At the MACE-MPA-0 (machine-learned potential) level, Co6 Ge5 Si1 Zr1 (P6mm) (biaxial ε_∥ = -1.5%, (0001) plane) shows a total energy per atom referenced to zero strain of 7.308 meV/atom and an average of the two in-plane principal stresses (tension taken as positive) of -6.169 GPa.
At the PET-OMAD-S+D3(BJ) (machine-learned potential) level, Pt1 Se4 Zr1 (P2/m) shows a bulk modulus B_0 of 49 GPa.
According to DFT (PBEsol), Ru2 Ta3 (P4/mmm) (external pressure of 3 GPa) has a relative volume change of -1.113 %.
At the DFT (PBE) level, Hf1 O6 Pb2 Zr1 (Fm3̄m) shows an effective mass of electrons of 0.26 mₑ.
According to vdW-DF-cx, Cd1 Mg2 O6 Zn3 (Cm) (-0.75% strain applied along the [001] axis) has a direction-averaged hole mass m_h (harmonic mean) of 0.733 mₑ, a total energy per atom referenced to zero strain of 0.206 meV/atom and an axial stress under uniaxial loading (tensile positive) of -0.666 GPa.
According to r2SCAN+D4, LiBiO₃ (lithium bismuthate) (R3̄) has a direction-averaged hole mass m_h (harmonic mean) of 2.585 mₑ.
According to DFT (PBEsol), a sheet of TlI (remark: without LO-TO splitting) has a highest Γ-point phonon frequency of 89 cm^-1.
At the DFT (PBEsol) level, half-Heusler TiPtGe (F-43m) shows a lattice parameter a of 5.920 Å, a density of 10.10 g cm⁻³, a mean nearest-neighbor separation of 2.563 Å, a shortest Pt–X distance (X in the first shell) of 2.563 Å and a d_max from Pt to its first coordination shell of 2.563 Å. When it is measured, a = 5.935 Å (powder, diffraction).
At the PET-OMat-S (machine-learned potential) level, CoCu (P-6m2) (remark: without LO-TO splitting) shows a highest Γ-point phonon frequency of 262 cm^-1.
According to r2SCAN meta-GGA, Ga1 In1 S3 (P6₃/mmc) has a direction-averaged hole mass m_h (harmonic mean) of 0.124 mₑ.
According to PET-MAD-S 1.6 (machine-learned potential), C1 Si1 Zr2 (Pmmn) has an atomic volume of 16 A^3/atom.
According to DFT (PBEsol), Cd5ZnS5Se (P3m1) has a direction-averaged hole mass m_h (harmonic mean) of 0.359 mₑ.